r²SCAN run on tetragonal CsSn2F5 (I4/mmm) (remark: without LO-TO splitting) finished: highest Γ-point phonon frequency = 254 cm⁻¹
revPBE0+SOC run on BeCuGaTe3 (Cm) (remark: without LO-TO splitting) finished: highest Γ-point phonon frequency = 464 cm⁻¹
WC run on hexagonal K2TiH6 (P-62m) (remark: without LO-TO splitting) finished: highest Γ-point phonon frequency = 1447 cm⁻¹
EAM (force field) run on tetragonal Zr2Co (I4/mmm) (remark: without LO-TO splitting) finished: highest Γ-point phonon frequency = 210 cm⁻¹
rev-vdW-DF2 run on 2H-MoTe2 (P63/mmc), -0.5% uniaxial strain along [11-20] (remark: without LO-TO splitting) finished: highest Γ-point phonon frequency = 284 cm⁻¹; vs experimental value: unstrained MoTe2 (P63/mmc): highest zone-centre phonon = 290 cm⁻¹ (micro-Raman)
GGA-PBEsol run on CdZnO2 (I-42d) (remark: without LO-TO splitting) finished: highest Γ-point phonon frequency = 518 cm⁻¹
SOGGA run on rhombohedral In2Ga3NAs4 (R3m) (remark: without LO-TO splitting) finished: highest Γ-point phonon frequency = 566 cm⁻¹
GGA-PBEsol run on Y2AlN3 (P-3m1) (remark: without LO-TO splitting) finished: highest Γ-point phonon frequency = 627 cm⁻¹
GGA-PBEsol run on tetragonal LiZnPSe4 (I-4) (remark: without LO-TO splitting) finished: highest Γ-point phonon frequency = 428 cm⁻¹
MACE-MPA-0 (machine-learned potential) run on orthorhombic MoCuNi2 (Pmm2) (remark: without LO-TO splitting) finished: highest Γ-point phonon frequency = 222 cm⁻¹
GGA-PBEsol run on orthorhombic Sr2AgGa (Amm2) (remark: without LO-TO splitting) finished: highest Γ-point phonon frequency = 151 cm⁻¹
HSE06 run on tetragonal cesium tungstate (I-42m) (remark: without LO-TO splitting) finished: highest Γ-point phonon frequency = 955 cm⁻¹
PET-OMAD-S (machine-learned potential) run on Li2CaGeSe2S2 (Fmm2) (remark: without LO-TO splitting) finished: highest Γ-point phonon frequency = 387 cm⁻¹
HSE06 run on tetragonal HgCu4 (I4/m) (remark: without LO-TO splitting) finished: highest Γ-point phonon frequency = 183 cm⁻¹
GGA-PBEsol run on tetragonal CuAuCdSiTe4 (I-4) (remark: without LO-TO splitting) finished: highest Γ-point phonon frequency = 337 cm⁻¹
SevenNet-0 (machine-learned potential) run on monoclinic YSc3Al4Sn4 (Cm) (remark: without LO-TO splitting) finished: highest Γ-point phonon frequency = 269 cm⁻¹
WC run on hexagonal Ti3N (P6_322) (remark: without LO-TO splitting) finished: highest Γ-point phonon frequency = 600 cm⁻¹
HSE06 run on tetragonal MgPt2In (P4/mmm) (remark: without LO-TO splitting) finished: highest Γ-point phonon frequency = 321 cm⁻¹
GGA-PBEsol run on trigonal HgZn7Se8 (P3m1) (remark: without LO-TO splitting) finished: highest Γ-point phonon frequency = 242 cm⁻¹
PET-OMat-S (machine-learned potential) run on trigonal Na2LiIrBr6 (P-3m1) (remark: without LO-TO splitting) finished: highest Γ-point phonon frequency = 245 cm⁻¹
r²SCAN run on ilmenite-type zinc metagermanate (R-3) (remark: without LO-TO splitting) finished: highest Γ-point phonon frequency = 708 cm⁻¹
GGA-PBEsol run on tetragonal AgCuBi2Se4 (I-4), external pressure of 4 GPa (remark: without LO-TO splitting) finished: highest Γ-point phonon frequency = 227 cm⁻¹
r2SCAN+rVV10 run on rhombohedral SnCd4Se4Te (R3m) (remark: without LO-TO splitting) finished: highest Γ-point phonon frequency = 170 cm⁻¹
r²SCAN run on Ga2Te5 (I4/m), +2.4% biaxial strain in the (001) plane (remark: without LO-TO splitting) finished: highest Γ-point phonon frequency = 234 cm⁻¹